Calculated properties

compound & space group & case & theory & remark & result & observed \\
\hline
BaGa$_2$Mg$_5$ & #71 & (010) face, 12.2 Å film & DFT (LDA) & doubtful: it includes the strain energy of another functional's geometry & E$_{surf}$ 0.79 J m-2 & - \\
Ba$_3$O$_7$Ru$_2$ & #139 & - & DFT (r2SCAN) & - & formation energy from the elements -2.19 eV/atom & - \\
BaY2NiO5(100) slab & Immm & 7.5 Å thick film & HISS & not the ground state & ionization energy 5.24 eV & - \\
Bi3Te2S & P-3m1 & Ru substituting for Bi (next to 3 S), 1 in 18 & r²SCAN+D3(BJ) & doubtful & ΔE$_{sub}$ 0.82 eV & - \\
CrGaSe$_3$ & #2 & aluminum dopant on a gallium site, 1 in 6 & DFT (LDA) & - & total spin moment per cell 18 μ_B; largest local spin magnetic moment μ$_{spin}$ 3.321 μ_B & - \\
Cd4Hg2SSe5 & R3 & neutral F interstitial, 24-atom cell, from the pure elements & SevenNet-l3i5 (machine-learned potential) & - & E$_{form}$ -2.04 eV & - \\
wurtzite BeO & P63mc & - & HSE06+BSE & - & 193 nm extinction coefficient 0.000 & - \\
zinc tantalate (ZnTa$_2$O$_6$) & #136 & (001) face, 4.6 Å film & DFT (r2SCAN) & - & calculated electronic band gap 1.22 eV & bulk ZnTa2O6 (Pbcn): band gap = 4.36 eV \\
TiNi6Ga & P4/mmm & - & PET-OMat-S (machine-learned potential) & - & cell volume per atom 11.5 Å³/atom & - \\
Al$_2$C$_3$Ti$_4$W & #160 & neutral tungsten-on-aluminum antisite defect (next to 6 Al and 6 Ti), 40-atom cell & DFT (r2SCAN) & - & near-Fermi-level density of states (DOS, window half-width ≈ 0.4 eV) 0.413 states/eV per atom & - \\
CaO$_8$V$_3$ & #12 & - & hybrid DFT (HSE06) & - & largest local spin magnetic moment μ$_{spin}$ 0.831 μ_B & - \\
As$_4$S$_3$Sc$_8$ & #12 & indium dopant on a scandium site (next to 3 As and 2 S), 12.5% In & WC & - & near-Fermi-level density of states (DOS, window half-width ≈ 0.4 eV) 0.381 states/eV per atom & - \\
La2SeF2Cl2 & R-3m & - & DFT (LDA) & - & m$_e$* 0.92 m_e & - \\
SSe$_7$Zn$_8$ & #156 & phosphorus dopant on a selenium site (site 3 of 7), 1 in 21 & DFT (r2SCAN) & - & unit cell dimension a 3.960 Å; c 26.17 Å; average bond length at the dopant site (4 nearest neighbors) 2.312 Å; relative variation of the volume per atom -0.607 % & - \\
Al$_5$As$_2$Ga$_2$P$_5$ & #8 & - & DFT (PBEsol) & - & formation energy from the elements -0.49 eV/atom & - \\
BeMgTe$_3$Zn & #156 & (11$\bar{2}$0) face, 8.5 Å film & hybrid DFT (HSE06) & - & average distance from each atom to its closest neighbor 2.532 Å; film thickness (nucleus to nucleus) 7.237 Å; min. internuclear distance 2.380 Å & - \\
B19 MoRh & - & (100) face, 8.8 Å film & HSE03 & doubtful: it includes the strain energy of another functional's geometry & E$_{surf}$ 2.48 J m-2 & - \\
NaCl-type gallium telluride & - & (110) face, 6.1 Å film & DFT (r2SCAN) & - & near-Fermi-level density of states (DOS, window half-width ≈ 0.2 eV) 0.475 states/eV per atom & - \\
Hf$_5$N$_6$Ti & #187 & zirconium dopant on a hafnium site (site 3 of 3), 1 in 20 & hybrid DFT (HSE06) & - & ΔE$_{sub}$ -0.11 eV & - \\
Cr$_2$O$_6$Re & #136 & (100) face, 9.0 Å film & vdW-DF-C09 & - & largest local spin magnetic moment μ$_{spin}$ 2.646 μ_B & - \\
Fe$_4$Ni$_5$ & - & (100)-oriented film, about 11 Å thick ({110} on the underlying cubic axes), with Co for the outermost Fe & DFT (r2SCAN) & - & near-Fermi-level density of states (DOS, window half-width ≈ 0.2 eV) 0.742 states/eV per atom; electron spin polarization in an energy window around E$_F$ -65.77 %; largest local spin magnetic moment μ$_{spin}$ 2.992 μ_B & - \\
O$_4$VZr & #12 & neutral argon in an interstitial position, 36-atom cell & DFT (PBEsol) & - & total spin moment per cell 6 μ_B; largest local spin magnetic moment μ$_{spin}$ 0.754 μ_B & - \\
Ni2Mo3O8 & P63mc & - & hybrid DFT (HSE06) & - & calculated max. energy gap near E$_F$ 2.798 eV; calculated energy separation between the highest filled and lowest empty states 2.798 eV; largest local spin magnetic moment μ$_{spin}$ 1.750 μ_B & band gap = 1.7 eV (polar hexagonal A2Mo3O8 (kamiokite type), single crystal, optical transmittance), ordered moment = 1.47 μB (hexagonal, polar honeycomb M2Mo3O8 type, single crystal, for Ni, 2 K, single-crystal neutron diffraction) \\
GeO$_6$Pd$_2$ & - & fluorine dopant on an oxygen site (next to 2 Ge and 1 Pd) in a sheet, 1 in 30 & HISS & - & electron affinity (EA) 5.85 eV & - \\
BeS$_2$Zn & #31 & (010) face, 14.5 Å film & DFT (LDA) & doubtful: it includes the strain energy of another functional's geometry & E$_{surf}$ 0.83 J m-2 & - \\
Ni$_3$V & #194 & - & MACE-MPA-0 (machine-learned potential) & - & elastic stiffness constant C$_{44}$ 86.22 GPa; Poisson's ratio (Voigt–Reuss–Hill average) 0.302; polycrystalline longitudinal elastic wave velocity v$_l$ 6.603 km/s; transverse elastic wave velocity in the polycrystal 3.516 km/s; Debye temperature from elastic wave velocities 522.4 K & - \\
C$_2$MoU & #62 & (001) face, 5.5 Å film & SG4 & - & near-Fermi-level density of states (DOS, window half-width ≈ 0.2 eV) 1.252 states/eV per atom & - \\
In2CuAu3Sn3 & P3m1 & (11-20) surface, 9.2 Å film & hybrid DFT (HSE06) & - & calculated electronic band gap 0.00 eV & - \\
Pd3In & Pm-3m & Co substituting for Pd, 1 in 24 & DFT (PBEsol) & - & ΔE$_{sub}$ 0.95 eV & - \\
S$_4$Se$_2$SnW$_2$ & - & two-dimensional crystal & LAK & doubtful & electron affinity (EA) 4.97 eV & - \\
Cs$_2$MoO$_2$S$_2$ & #15 & (001) face, 4.4 Å film & DFT (LDA) & - & ionization energy 5.47 eV & - \\
M'-yttrium tantalate & #13 & bismuth dopant on a tantalum site, 1 in 4 & r²SCAN+D3(BJ)-ATM & - & calculated max. energy gap near E$_F$ 2.740 eV; calculated energy separation between the highest filled and lowest empty states 2.740 eV & undoped YTaO4 (P2/c): band gap = 5.1 eV (powder, absorption edge and luminescence excitation) \\